ErDy2Li3Se6 (space group C2/m) by r2SCAN meta-GGA => average volume per atom 22.9 Å³/atom
Pd8SnAs2 (space group C2/m) by r2SCAN meta-GGA => average volume per atom 16.1 Å³/atom
CaFe2Se4O12 (space group P1) by r2SCAN+U => average volume per atom 13.7 Å³/atom
Mo2AgYO8 (space group C2/m) by r2SCAN meta-GGA => average volume per atom 12.6 Å³/atom
C4H4N6S4Zn (space group P212121) by r2SCAN+rVV10 => average volume per atom 13.1 Å³/atom [experiment: volume 13.62 Å³/atom (293 K, diffraction)]
B2 USb by r2SCAN+rVV10 => average volume per atom 26.1 Å³/atom [experiment: USb (Fm-3m): volume 29.45 Å³/atom (diffraction)]
Ag3Mg (space group I4/mmm) by r2SCAN meta-GGA => average volume per atom 17.4 Å³/atom [experiment: Ag3Mg (Pm-3m): volume 17.34 Å³/atom (diffraction)]
FeCo4Ga5 (space group P4/mmm) by r2SCAN meta-GGA => average volume per atom 11.9 Å³/atom
HfTi6Sn4 (space group R-3m) by r2SCAN meta-GGA => average volume per atom 19.4 Å³/atom
AgCu3Ti8 (space group P4/mmm) by r2SCAN meta-GGA => average volume per atom 15.7 Å³/atom
Y2HfPt4Ga3 (space group P-4m2) by r2SCAN meta-GGA => average volume per atom 18.9 Å³/atom
Ag2PbF4 (space group I41/amd) by r2SCAN meta-GGA => average volume per atom 15.9 Å³/atom